| Crystal | Space group | Case | Method | Result | experimental value |
|---|---|---|---|---|---|
| hexagonal Cu2La | P6/mmm | +0.8% uniaxial strain along [0001] | DFT-PBEsol | average transverse strain -0.210 % | - |
| CdO | Fm-3m | +0.75% biaxial strain in the (111) plane | SevenNet-0 (machine-learned potential) | volume 14 Å³ per atom | unstrained CdO (Fm-3m): volume 12.94 Å³/atom (diffraction) |
| rock-salt BaTe | Fm-3m | -2% biaxial strain in the (110) plane | HSE06@PBE | theoretical lowest direct bandgap 2.464 eV | - |
| rutile SnO2 | P42/mnm | -1.5% biaxial strain in the (001) plane | rigid-ion Morse (force field) | ΔE vs. the undeformed cell 7.003 meV atom⁻¹; mean in-plane stress σ∥ (positive = tensile) -6.400 GPa | - |
| α-ThSi2-type LaSi2 | I41/amd | - | DFT-PBEsol | volume 21 Å³ per atom | - |
| RuCoSi2 | P4/mmm | - | PET-OMat-S (machine-learned potential) | Hill-averaged shear modulus GH 91.93 GPa; isotropic Young's modulus in the Voigt–Reuss–Hill (VRH) scheme 242.4 GPa; elastic stiffness c11 349.5 GPa; elastic stiffness c12 171.3 GPa; elastic stiffness c13 147.3 GPa; elastic stiffness c33 374.2 GPa | - |
| rock-salt ScAs | Fm-3m | at 2 GPa | DFT-r2SCAN | electron-phonon coupling strength λ 0.099; electronic mean free path at T = 300 K 32.57 nm | - |
| tetragonal Ga2InP3 | I-4m2 | on the lattice of InGa2As3 | DFT-PBEsol | effective mass of electrons 0.03 m0 | - |